Calculated properties

crystal & space group & case & theory & remark & result & experimental value \\
\hline
monoclinic Ta4NbMo3C4 & #6 & - & MACE-MPA-0 (machine-learned potential) & - & G_VRH 109.7 GPa; E_Hill 289.9 GPa; VRH Poisson's ratio 0.321; longitudinal sound velocity v_l (polycrystalline) 5.899 km/s; aggregate shear-wave velocity V_S 3.027 km/s; elastic Debye temperature θ_D 425.8 K & - \\
orthorhombic InBPSb & #25 & - & PET-MAD-S 1.6 (machine-learned potential) & - & G_VRH 15.46 GPa; E_Hill 43.09 GPa & - \\
cubic MgTiO3 & #221 & - & DFT (PBE) & - & G_VRH 86.03 GPa; E_Hill 222.7 GPa; C11 332.9 GPa; C12 104.2 GPa; C44 71.03 GPa & - \\
CaF2-type CoSi2 & - & - & SevenNet-l3i5 (machine-learned potential) & - & G_VRH 32.98 GPa; E_Hill 93.30 GPa; C11 202.7 GPa; C12 171.6 GPa; C44 54.32 GPa & Young's modulus 160 GPa, C11 225 GPa (single crystal, 298 K, ultrasonic), C12 138 GPa (single crystal, 298 K, ultrasonic), C44 84 GPa (single crystal, 298 K, ultrasonic) \\
orthorhombic V3Cr3Ga2 & #25 & - & PET-OMat-S (machine-learned potential) & - & G_VRH 69.75 GPa; E_Hill 183.2 GPa & - \\
RbWN2F & P4/mmm & - & PET-MAD-S 1.6 (machine-learned potential) & - & G_VRH 114.3 GPa; E_Hill 273.8 GPa; C11 467.5 GPa; C12 84.09 GPa; C13 38.42 GPa; C33 213.2 GPa & - \\
1T-SnSSe & - & - & DFT-LDA & - & G_VRH 23.32 GPa; E_Hill 59.12 GPa; C11 121.3 GPa; C12 34.72 GPa; C13 23.92 GPa & - \\
TaNbSb2 & Imm2 & - & PET-OMAD-S (machine-learned potential) & - & G_VRH 65.46 GPa; E_Hill 169.9 GPa; VRH Poisson's ratio 0.298; longitudinal sound velocity v_l (polycrystalline) 4.684 km/s; aggregate shear-wave velocity V_S 2.513 km/s; elastic Debye temperature θ_D 304.2 K & - \\
GaScO3 & R3 & - & DFT (PBEsol) & - & G_VRH 79.70 GPa; E_Hill 205.7 GPa; C11 339.9 GPa; C12 137.0 GPa; C13 81.96 GPa & - \\
FeSi-type RuSi & P213 & - & PET-MAD-S 1.6 (machine-learned potential) & - & G_VRH 70.00 GPa; E_Hill 183.8 GPa; C11 221.8 GPa; C12 134.4 GPa; C44 95.95 GPa; VRH Poisson's ratio 0.313 & - \\
WS3 & P4/nmm & - & PET-OMAD-S (machine-learned potential) & doubtful: it relaxed to a cell whose proportions differ from the given one's by over 8% & G_VRH 11.55 GPa; E_Hill 29.78 GPa; C11 86.55 GPa; C12 57.36 GPa; C13 8.36 GPa; C33 10.33 GPa & - \\
hexagonal BaNaZn2Ge2 & #187 & - & MACE-MPA-0 (machine-learned potential) & doubtful: it relaxed to a cell whose proportions differ from the given one's by over 8% & G_VRH 21.50 GPa; E_Hill 53.76 GPa; C11 71.58 GPa; C12 17.95 GPa; C13 25.75 GPa; C33 45.05 GPa & - \\
orthorhombic Nb4CN3 & #65 & - & SevenNet-0 (machine-learned potential) & - & G_VRH 75.08 GPa; E_Hill 206.9 GPa; VRH Poisson's ratio 0.378; longitudinal sound velocity v_l (polycrystalline) 6.950 km/s; aggregate shear-wave velocity V_S 3.083 km/s; elastic Debye temperature θ_D 463.2 K & - \\
rhombohedral GeSn5N8 & #166 & - & PET-OMat-S (machine-learned potential) & - & G_VRH 99.46 GPa; E_Hill 247.4 GPa; C11 317.9 GPa; C12 99.56 GPa; C13 61.88 GPa; C33 366.1 GPa & - \\
hexagonal GaN & #194 & - & DFT (PBE) & - & G_VRH 80.45 GPa; E_Hill 201.9 GPa; ΔE relative to the WZ phase 235.5 meV atom⁻¹; VRH Poisson's ratio 0.255; longitudinal sound velocity v_l (polycrystalline) 6.414 km/s & GaN (P63mc): shear modulus 118 GPa, Poisson's ratio 0.183 (298 K); GaN (wurtzite, P63mc): Young's modulus 287 GPa, longitudinal speed of sound 8 km/s \\
tetragonal In2GaP3 & #119 & - & PET-OMat-S+D3(BJ) (machine-learned potential) & - & G_VRH 35.33 GPa; E_Hill 90.67 GPa; C11 124.2 GPa; C12 30.19 GPa; C13 54.38 GPa; C33 101.3 GPa & - \\
orthorhombic InAlAsSb & #25 & on the lattice of InGaAsSb & DFT (PBE) & - & G_VRH 26.45 GPa; E_Hill 66.81 GPa & - \\
tetragonal In2NP & #115 & - & DFT (PBEsol) & - & G_VRH 35.34 GPa; E_Hill 93.91 GPa; C11 151.8 GPa; C12 49.83 GPa; C13 75.52 GPa; C33 116.8 GPa & - \\
TaNb2P3 & P-3m1 & - & MACE-MPA-0 (machine-learned potential) & - & G_VRH 82.14 GPa; E_Hill 210.0 GPa; C11 255.2 GPa; C12 77.13 GPa; C13 131.9 GPa; C33 233.4 GPa & - \\
hexagonal WMo3Ru4 & #187 & - & MACE-MPA-0 (machine-learned potential) & - & G_VRH 84.06 GPa; E_Hill 228.9 GPa; C11 379.7 GPa; C12 210.1 GPa; C13 211.3 GPa; C33 470.6 GPa & - \\
hexagonal TaCrAlC & #186 & - & PET-OMat-S (machine-learned potential) & - & G_VRH 106.9 GPa; E_Hill 262.1 GPa; C11 297.2 GPa; C12 85.13 GPa; C13 103.5 GPa; C33 257.1 GPa & - \\
zincblende GaP & #216 & - & PET-MAD-S 1.6 (machine-learned potential) & - & G_VRH 49.11 GPa; E_Hill 121.7 GPa; C11 122.4 GPa; C12 55.63 GPa; C44 63.59 GPa; VRH Poisson's ratio 0.239 & shear modulus 58 GPa (zincblende, isotropic polycrystal average), Young's modulus 140 GPa, C11 141.2 GPa (zincblende, single crystal, 300 K, n-type, 1-8e16 cm-3), C12 62 GPa, C44 70.5 GPa (cubic, single crystal), Poisson's ratio 0.244 (isotropic average of measured elastic constants) \\
hexagonal Sr3BPO3 & #194 & - & SevenNet-0 (machine-learned potential) & - & G_VRH 28.94 GPa; E_Hill 72.62 GPa; C11 112.1 GPa; C12 41.36 GPa; C13 30.22 GPa; C33 52.47 GPa & - \\
cubic TiAgGa2 & #225 & - & PET-OMat-S (machine-learned potential) & - & G_VRH 16.35 GPa; E_Hill 46.17 GPa; C11 104.4 GPa; C12 79.39 GPa; C44 19.54 GPa; VRH Poisson's ratio 0.412 & - \\